DFT results

AgCu7 [Fm-3m], in the unit cell of Pd7Ag by r²SCAN => calculated band gap 0.00 eV
B2PAs [R3m], -1.2% biaxial strain in the (10-10) plane by r²SCAN-L => electron band mass 0.31 m_0
Ga3In2As4Sb [I-4m2] by PBEsol => mean atomic volume 26.0 Å^3/atom
CrBr2 [C2/m] by evGW0@r²SCAN => calculated band gap 3.80 eV
Zn2Rh4HfMg [P4/mmm], P4/mmm ordering, 33% unlike pairs by MACE-MPA-0 (machine-learned potential) => mean atomic volume 14.9 Å^3/atom
Sr2ZrTiN4 [P4mm] by HSE06 => calculated Eg^dir 2.003 eV
AlMnSc2O6 [R3] by HSE06 => calculated band gap 0.00 eV
RhCs2Br5 [P4/mmm], in the unit cell of Cs2RhCl5 by PBEsol+DMFT => largest paramagnetic-state d-shell local moment at long times 0.207 Bohr magnetons, maximum short-time (τ = 0) d-shell moment 1.159 Bohr magnetons
UAs [P63/mmc], initially wurtzite by LDA => formation energy from the elements 0.10 eV atom⁻¹; vs experimental value: UAs (Fm-3m): formation enthalpy -234.3 kJ/mol (298.15 K, National Bureau of Standards selected thermochemical value)
CrHfCN [Imma] by PBEsol (remark: doubtful: it relaxed to a cell whose proportions differ from the given one's by over 8%) => net spin moment 0.49 μB per atom
RbDySe2 [R-3m] by MACE-MPA-0 (machine-learned potential) => mean atomic volume 31.4 Å^3/atom
TlCaO6I [P312] by r²SCAN => electron band mass 0.42 m_0